How well do first-principles methods describe SrCuP2O7 (P21/c)?

### Volume
| source | value | notes |
|---|---|---|
| r2SCAN+U | 12.44 Å³/atom | calculated |
| DFT-r2SCAN | 12.43 Å³/atom | calculated |
| experiment | 12.35 Å³/atom | 293 K, diffraction |